DFT results

HSE06 hybrid DFT run on ilmenite NiTiO3 (R-3), +1% uniaxial strain along [0001] finished: net moment = 0.40 μB per atom [measured: unstrained NiTiO3 (R-3): saturation moment per atom 0.446 μB (in a saturating field, 1.5 K, pulsed-field magnetisation)]
DFT (PBEsol) run on HfReIr2Co2Al2 (#115) finished: net moment = 0.09 μB per atom